Simulation summary

1. (110) cubic gallium antimonide surface, 17.6 Å film: GGA-PBE ionization energy 4.48 eV; vs observed: ionisation energy = 4.76 eV (single crystal, (110) face, photoelectric threshold)
2. tetragonal SnScSe₂I [I4̄m2]: GGA-PBE volume 34.1 Å³ per atom
3. Rb₂S (rubidium sulfide), film with its surfaces parallel to the (111) planes, about 9 Å thick, with Na for the outermost Rb: WC electron affinity 2.05 eV
4. NaTiWO4 [P3m1]: r2SCAN+D3(BJ) magnetic moment 0.10 μB per atom
5. (110) monoclinic Pb₂SSe surface [P2/m], 11.0 Å film: PBE0@PBE theoretical smallest direct gap 1.867 eV; vs observed: bulk PbS0.5Se0.5 (alloy, Fm-3m): band gap = 0.33 eV (300 K)
6. (010) monoclinic Al₄As₃F₃ surface [Cm], 7.9 Å film: HSE06@PBE electron affinity 3.50 eV
7. cubic Mn₄ZnCaSe₈ [F4̄3m]: PW91 (remark: not the ground state) density of states within about 0.4 eV of the Fermi level 0.526 states/eV per atom, spin polarisation near the Fermi level 55.76 %, largest spin moment on one atom 3.658 μB
8. orthorhombic Cd₄Se₂STe [Amm2]: Stillinger-Weber (force field) volume 28.4 Å³ per atom
9. Hf3Se5Te [Cm], sheet, 1 layer: GGA-PBEsol electron affinity 5.06 eV
10. rocksalt titanium nitride [Fm3̄m], neutral Ti vacancy (V(Ti)), 32-atom cell: GGA-PBEsol mean outward shift of the defect site's first shell of neighbours 0.036 Å, largest shift of a host atom 0.060 Å
11. (110) cubic AgBa₂Sb surface [Fm3̄m], 14.8 Å film: revPBE+D3(BJ) theoretical smallest direct gap 0.462 eV
12. 1T-rhodium ditelluride: PET-OMat-S (machine-learned potential) volume 24.7 Å³ per atom; vs observed: RhTe2 (Pa-3): volume = 22.27 Å³/atom (diffraction)
13. trigonal Sn₄S₅Se₃ [P3m1], freestanding sheet, 2 layers: LDA (remark: doubtful) electron affinity 5.48 eV
14. rhombohedral ZnBe₃S₂Te₂ [R3m]: r²SCAN volume 19.8 Å³ per atom
15. (010) monoclinic NiPdSi₂ surface [P2₁/m], 3.4 Å film: GGA-PBE density of states within about 0.2 eV of the Fermi level 0.528 states/eV per atom
16. orthorhombic AlGaAsSb [Pmm2], Hg replacing Ga (Hg(Ga)), 1 in 8: GGA-PBEsol theoretical gap between filled and empty levels 0.000 eV
17. InN (indium nitride), film with its surfaces parallel to the (110) planes, about 11 Å thick, with Al for the outermost In: MS2 electron affinity 4.89 eV
18. orthorhombic AlNbO₄ (aluminum niobate) [Cmmm], (010) surface, 9.7 Å film: LDA mean distance to the nearest neighbour 1.889 Å, distance between the film's outermost nuclei 8.968 Å, shortest distance between two atoms 1.830 Å
19. rhombohedral AlScY₂O₆ [R3]: GGA-PBE (remark: doubtful: it includes the strain energy of another functional's geometry) formation energy -3.37 eV per atom
20. NaLiCl2 [P4/mmm], (110) surface, 8.1 Å film: r²SCAN ionization energy 7.06 eV
21. orthorhombic Ge₂TeSe [Pmc2₁], freestanding sheet, 1 layer: PBE0@PBE theoretical smallest direct gap 1.851 eV
22. (112̄0) hexagonal InAg surface [P6̄m2], 4.9 Å film: PET-OMat-S (machine-learned potential) surface energy 0.50 J/m²
23. B2 cobalt aluminide [Pm3̄m], neutral Co vacancy (V(Co)), 32-atom cell, Al-rich: GGA-PBEsol formation energy 0.13 eV
24. (010) MnP-type SnPd surface, 5.9 Å film: GGA-PBEsol mean distance to the nearest neighbour 2.639 Å, distance between the film's outermost nuclei 3.885 Å, shortest distance between two atoms 2.621 Å
25. (110) NaCl-type barium sulfide surface, 11.2 Å film: HSE theoretical smallest direct gap 2.501 eV; vs observed: bulk BaS (NaCl structure, Fm-3m): smallest direct gap = 3.94 eV (2 K, at X)
26. La2Al3Si [P-6m2], neutral C interstitial, 24-atom cell: GGA-PBEsol largest shift of a host atom 0.173 Å
27. cubic Laves phase Pt₂Ca, Zn replacing Pt (Zn(Pt)), 1 in 16: GGA-PBE substitution energy 0.34 eV
28. CuMnSb [I-4m2], Cd substituting for Sb, 1 in 8: r²SCAN density of states within about 0.4 eV of the Fermi level 0.259 states/eV per atom, spin polarisation near the Fermi level -6.68 %, net spin moment of the cell 0.104 μB, largest spin moment on one atom 4.087 μB
29. orthorhombic SnGeSi₄ [Imm2], neutral Si vacancy (V(Si)) (next to 2 Ge and 2 Si), 30-atom cell: GGA-PBE mean outward shift of the defect site's first shell of neighbours -0.155 Å, largest shift of a host atom 0.272 Å
30. In2GaP3 [I-4m2], (100) surface, 8.2 Å film: HSE06@PBE theoretical band gap 1.90 eV
31. monoclinic Ga₅InAl₂As₈ [Cm]: MACE-MPA-0 (machine-learned potential) formation energy -0.36 eV per atom
32. trigonal SiGe [P3m1], Sn replacing Ge (Sn(Ge)) (site 2 of 6), 1 in 18: PBEsol+D3(BJ) (remark: doubtful: it includes the strain energy of another functional's geometry) substitution energy 0.38 eV